Computed values

zirconium iron nitride Zr4Fe2N [Fd-3m, no. 227] | DFT-r2SCAN | mass per unit volume: 7.08 g cm⁻³ | decomposition energy (negative if stable): 55 meV atom⁻¹ | E_coh: 5.89 eV per atom | DOS at the Fermi level: 0.72 per eV per atom
thallium strontium bromide TlSrBr3 [Cmcm, no. 63] | rev-vdW-DF2 | calculated energy band gap: 3.5 eV
Cu2CdO4 [I41/a] | r²SCAN+U+rVV10 | net magnetization: 0.0 μ_B/atom
CsCl-type IrAl | the Boltzmann equation for a metal (on r²SCAN's electron-phonon coupling, with PBEsol's spin-orbit correction) | electron λ_mfp (300 K, r2SCAN, any SOC correction applied): 95.0 nm | electron-phonon resistivity ρe-ph at room temperature: 4.50 μΩ cm | r2SCAN square-wire resistivity ρ (w = 8 nm, T = 300 K, any SOC correction included): 42.1 μΩ cm | Drude relaxation time at room temperature (r2SCAN, with any spin-orbit correction): 68.9 fs | ρ_max/ρ_min over directions (r2SCAN, SOC-corrected where applicable): 1.00 | r2SCAN electron-phonon resistivity at room temperature in the lowest-resistivity direction, including any SOC correction: 4.50 μΩ cm
iron aluminum germanide Fe4AlGe [F-43m, no. 216], double counting: fixed, bands: r2scan, kelvin: 600, wavelength: 5000 | r²SCAN+DMFT at 600 K with a fixed double counting | PM-phase bandgap Eg in the DMFT calculation of optical spectra: 0.0 eV | DMFT-calculated reflectivity R at λ = 5000 nm: 84 % | DMFT absorption coefficient at 5000 nm: 29.6 per μm | conductivity spectral weight from 0 to 0.5 eV in DMFT, normalised to its band-theory value: 81 % | flat-surface solar absorptivity calculated by DMFT: 35.9 % | daylight transmittance of a 10 nm film of the metal from dynamical mean-field theory: 18 %
strontium praseodymium aluminum oxide SrPrAl3O7 [Cmm2, no. 35] | DFT-HSE06 (remark: 4f levels left out) | calculated energy band gap: 6.0 eV
SrNiGe2 [Cmcm], (100) surface, no spin | DFT-r2SCAN | vacuum work function: 3.6 eV
barium tetragermanate (BaGe4O9) [P321, no. 150] | DFT-HSE06 | calculated direct band gap: 5.20 eV
Mn8Rh intermetallic [I4/mmm, no. 139], (301) slab | DFT-r2SCAN | surface energy σ: 1.7 J m⁻²
Ce2O2(CN2) [P-3m1, no. 164] | DFT-r2SCAN | maximum atomic magnetic moment μ_max: 0.91 μB | Js: 0.00 T | energy gain of the FM state over the most stable alternative spin configuration: -3 meV per magnetic atom
zircon-type hafnium orthosilicate | r²SCANh (remark: without LO-TO splitting) | ω_max(Γ): 1038 cm^-1 [experiment: highest zone-centre phonon = 1018 cm⁻¹ (Raman spectroscopy)]
Li2Pd3Au7 intermetallic [Fmmm, no. 69] | DFT-r2SCAN | mass per unit volume: 14.69 g cm⁻³ | decomposition energy (negative if stable): 28 meV atom⁻¹ | E_coh: 3.56 eV per atom | DOS at the Fermi level: 0.30 per eV per atom
Zr3RhO [Pnma], no spin | DFT-r2SCAN | mass per unit volume: 7.77 g cm⁻³ | E_coh: 6.62 eV per atom | DOS at the Fermi level: 0.425 per eV per atom
Sc5Ga2Sb [Cmcm], (011) surface | r²SCAN+rVV10 | surface energy σ: 1.5 J m⁻²
LaAsTe [Pnma, no. 62], (102) slab | r²SCAN+D4 | surface energy σ: 0.8 J m⁻²
gallium telluride Ga3Te [R-3m, no. 166] | r²SCAN+rVV10 | mean imaginary relative permittivity ε″ due to interband transitions in the 800–2500 nm range: 57.9 | mean absorption cross section per unit volume of a small sphere in water at wavelengths from 700 to 1350 nm: 2.1 μm² per μm³ | mean absorption cross section per unit volume of a small sphere in water at wavelengths from 400 to 700 nm: 8.2 μm² per μm³
titanium carbide Ti4C3 [C2/m, no. 12] | DFT-r2SCAN | V/N: 12 Å³/atom
ZrRhCu2 intermetallic [Pmmn, no. 59] | r²SCAN+rVV10, from the Fermi surface | mean intraband plasma frequency: 4.06 eV
scheelite zirconium germanate | DFT-HSE06 | HSE06 BTE lattice thermal conductivity κL in the best-conducting direction at room temperature: 14.99 W/(m·K)
CaIrB [Pnma] | DFT-r2SCAN | net magnetization: 0.0 μ_B/atom
lithium tantalum niobium oxide Li4TaNb3O12 [R3, no. 146] | HSE06, of the electrons alone, at long wavelengths | refractive index anisotropy (Δn): 0.048 | refractive index: 2.119
Hg4Te3S [P-4m2, no. 115] | r²SCAN+rVV10 | hyperbolic bandwidth: 0.00 eV | chroma C*: 4 | CIE L*: 66 | a*: 2 | b* value: 3 | flat-surface solar absorptance: 66 %
monoclinic zinc diarsenide | r²SCAN+rVV10 | largest longitudinal-mode acousto-optic figure of merit: 40.60 10⁻¹⁵ s³/kg | maximum n⁷p²/(ρv) for Brillouin scattering: 222 10⁻⁹ m² s/kg | mean refractive index change per unit pressure: -9.22 10⁻³ per GPa | maximum stress-optic constant C: 28.3 per TPa
strontium zinc osmium oxide Sr2ZnOsO6 [I4/m, no. 87] | DFT-r2SCAN | mass per unit volume: 7.09 g cm⁻³ | decomposition energy (negative if stable): -2 meV atom⁻¹ | E_coh: 5.18 eV per atom | DOS at the Fermi level: 0.42 per eV per atom